formula	space group	case	theory	remark	result	measured
Au9PtNi2	C2/m, No. 12	-	DFT (r2SCAN)	doubtful	B0 155 GPa	-
TiZrTaSe6	P3m1	-0.75% biaxial strain in the (0001) plane	rVV10	-	lowest zone-center optical phonon frequency (negative if imaginary) 21.34 1/cm	-
Ag2LaGeSi	I4mm, No. 107	-	DFT (r2SCAN)	without LO-TO splitting	top zone-centre optical mode 348 1/cm	-
LuCsTe2	R-3m, No. 166	-	hybrid DFT (HSE06)	-	calculated lowest direct bandgap 2.657 eV	-
rock-salt TiN	-	(001) biaxial strain, ε = +1%	DFT-PBEsol	-	atomic volume 9.4 Å^3/atom	unstrained TiN (Fm-3m): volume = 9.51 Å³/atom (diffraction)
LaGaAsF	P4/nmm	-	hybrid DFT (HSE06)	-	near-Fermi-level density of states (DOS, window half-width ≈ 0.2 eV) 0.402 states/eV per atom	-
Si2GeSn	Fmm2, No. 42	+1.5% [001] uniaxial strain	PET-OMat-S (machine-learned potential)	-	atomic volume 26.3 Å^3/atom	-
NaCl-type BaO	-	+0.8% [001] uniaxial strain	hybrid DFT (HSE06)	-	atomic volume 21.2 Å^3/atom	-
LaLu5Bi2O6	Cm	-	DFT-PBEsol	-	atomic volume 18.1 Å^3/atom	-
BiOI	C2/m, No. 12	-	HSE06+D3(BJ)	without LO-TO splitting	top zone-centre optical mode 515 1/cm	-
CsClF6	R-3, No. 148	(0001) biaxial strain, ε = -0.8%	HSE06+BSE	-	binding energy of the first direct exciton 2.907 eV; EX (lowest bright state) 2.545 eV	-
Sc2AsBi	P63/mmc, No. 194	at 1.5 GPa	SevenNet-0 (machine-learned potential)	-	atomic volume 23.3 Å^3/atom	-